Computed values

crystal & space group & system & method & remark & result & measured \\
\hline
rhombohedral HgO$_{3}$Zn$_{2}$ & R$\bar{3}$m, No. 166 & - & GGA-PBEsol & - & lowest zone-center optical phonon frequency (negative if imaginary) 75.68 cm⁻¹ & - \\
trigonal Mn$_{6}$N & P$\bar{3}$1m, No. 162 & (0001)-plane biaxial strain: -1.6% & SevenNet-l3i5 (machine-learned potential) & - & elastic strain energy 4.339 meV/atom; average in-plane normal stress (+ tensile, − compressive) -4.513 GPa & - \\
hexagonal SSc$_{2}$ & P6$_{3}$mc, No. 186 & - & HSE & - & density of states within about 0.2 eV of the Fermi energy 0.713 states/eV per atom & - \\
A15 V3Ge & Pm-3n & - & HSEsol & - & mean atomic volume 12.8 Å³ per atom & volume 13.65 Å³/atom (diffraction) \\
tetragonal Ga$_{4}$MnRe$_{3}$Si$_{4}$ & I4mm, No. 107 & - & GGA-PBEsol & - & ΔH$_{f}$ -0.35 eV atom⁻¹ & - \\
tetragonal CdMg$_{2}$O$_{4}$Zn & P$\bar{4}$m2, No. 115 & - & SCAN0 & - & calculated energy band gap 3.86 eV & - \\
palmierite-type Ba$_{3}$O$_{8}$P$_{2}$ & - & - & r2SCAN+D3(BJ)-ATM & - & lowest zone-center optical phonon frequency (negative if imaginary) 69.00 cm⁻¹; mean high-frequency relative permittivity 3.126; n$_{∞}$ (orientational average) 1.768; double refraction (n$_{e}$ − n$_{o}$) -0.006 & refractive index 1.645 (at 589 nm, greatest principal value) \\
Mn3Pt & Pm-3m & +3% biaxial strain in the (110) plane, other dimensions held & HSE & - & calculated energy band gap 0.00 eV & unstrained Mn3Pt (cubic L1_2, Pm-3m): band gap 0 eV (metallic, no gap) \\
Mo6SnGe & Pm-3 & - & PET-OMAD-S (machine-learned potential) & - & mean atomic volume 15.5 Å³ per atom & - \\
Rh & I4/mmm & - & PET-OMat-S (machine-learned potential) & - & mean atomic volume 14.4 Å³ per atom & Rh (Fm-3m): volume 13.75 Å³/atom (diffraction) \\
CsLaIn2I6 & R3 & +0.8% biaxial strain in the (0001) plane & GGA-PBEsol & - & elastic strain energy 0.249 meV/atom; average in-plane normal stress (+ tensile, − compressive) 0.104 GPa & - \\
tetragonal GePt$_{2}$SiTi$_{2}$ & P$\bar{4}$m2, No. 115 & - & vdW-DF-C09 & doubtful & m$_{e}$* 0.56 m₀ & - \\